First-principles data

Rb₂S₃ in Cmc2₁, #36, (100) surface, d_slab = 7.6 Å by HSE06@PBE -> ionisation energy 5.04 eV
Al3N2As in Imm2, (100) surface, 4.9 Å film by GGA-PBE -> ionisation energy 5.09 eV
SnGe₂STe₂ in Cm, #8, (010) surface, d_slab = 8.4 Å by PW91 -> ionisation energy 4.80 eV
tetragonal CaWO₄, (001) surface, d_slab = 11.5 Å by HSE06@PBE -> ionisation energy 8.82 eV
Ga2SeS in Pmn21, (100) surface, 5.6 Å film by LDA -> ionisation energy 5.53 eV
ordered Hg₀.₅Zn₀.₅Te in R3m, #160, (11-20) surface, d_slab = 6.7 Å by HSE -> ionisation energy 5.50 eV
ordered W₀.₅Mo₀.₅O₃ in Pm, #6, 2D sheet, 2L by optB86b-vdW (remark: doubtful) -> ionisation energy 8.90 eV
ZrSSe in P3m1, #156, 2D sheet, 2L by HSE06@PBE (remark: doubtful) -> ionisation energy 6.16 eV
MgCd₂HgSe₄ in Cm, #8, (010) surface, d_slab = 6.4 Å by AM05 -> ionisation energy 5.67 eV
CdS, slab model of the (110) surface, thickness ≈ 10 Å by LAK -> ionisation energy 6.35 eV
2H-WSSe, 2D sheet, 2L by LDA (remark: doubtful) -> ionisation energy 4.62 eV
GaVC₂ in P6₃mc, #186, (11-20) surface, d_slab = 4.9 Å by LDA -> ionisation energy 4.72 eV
rutile-type SiO₂, (001) surface, d_slab = 8.1 Å by GGA-PBEsol -> ionisation energy 6.78 eV [expt.: SiO2 (amorphous): ionisation energy = 9.4 eV]
NaSbO₂ in C2/c, #15, (001) surface, d_slab = 10.9 Å by r²SCAN -> ionisation energy 4.93 eV
InAl2As3 in P3m1, (11-20) surface, 6.2 Å film by HSE06@PBE -> ionisation energy 5.60 eV
CdTeMoO₆ in P-42₁m, #113, 2D sheet, 2L by GGA-PBEsol -> ionisation energy 7.88 eV
ZrGeO₄ in I-4m2, #119, (100) surface, d_slab = 3.9 Å by HSEsol -> ionisation energy 8.99 eV
LiInAsCl in R3m, (11-20) surface, 4.2 Å film by HSE06@PBE -> ionisation energy 5.87 eV
WSeTe in P6₃mc, #186, 2D sheet, 2L by GGA-PBE (remark: doubtful) -> ionisation energy 5.29 eV
Hf3ZrS5Se3 in Pm, sheet, 1 layer by HSE06@PBE -> ionisation energy 6.39 eV
ZnGeN₂ in P2₁/c, #14, (010) surface, d_slab = 15.9 Å by RPBE -> ionisation energy 5.65 eV
In₂GaAlP₄ in Cm, #8, (010) surface, d_slab = 10.0 Å by HSE -> ionisation energy 5.80 eV
Sb6SSe2Te6 in Cm, sheet, 1 layer by PBE+D3(BJ) (remark: doubtful) -> ionisation energy 4.88 eV
HfZrO4 in I-4m2, (100) surface, 6.0 Å film by GGA-PBEsol -> ionisation energy 6.50 eV
orthorhombic GeSe, 2D sheet, 1 ML by GGA-PBEsol -> ionisation energy 4.63 eV [expt.: GeSe (orthorhombic (GeS-type, Pnma)): ionisation energy = 5.47 eV (photoemission)]
trirutile Li₂TiF₆, (001) surface, d_slab = 8.9 Å by GGA-PBEsol -> ionisation energy 8.39 eV
lithium niobate-type ZnGeO₃, (11-20) surface, d_slab = 7.5 Å by PBEsol+D3 -> ionisation energy 6.86 eV
ordered Si₀.₅Ge₀.₅ in Pnma, #62, (100) surface, film thickness: 19.6 Å, termination: H by GGA-PBE -> ionisation energy 4.29 eV
GeCrTe₃, neutral vacant Te site in a sheet, simulation box of 30 atoms by HSE (remark: doubtful) -> ionisation energy 5.53 eV
ordered CdSe₀.₅Te₀.₅ in P3m1, #156, (11-20) surface, d_slab = 6.7 Å by HSE06@PBE -> ionisation energy 6.06 eV
RbScO₂ in P6₃/mmc, #194, (11-20) surface, d_slab = 4.9 Å by r²SCAN -> ionisation energy 3.15 eV
cubic SrF₂, (111) surface, d_slab = 10.1 Å by HSE06@PBE -> ionisation energy 9.48 eV [expt.: SrF2 (Fm-3m): ionisation energy = 10.96 eV (printed as work function, counted from valence band top)]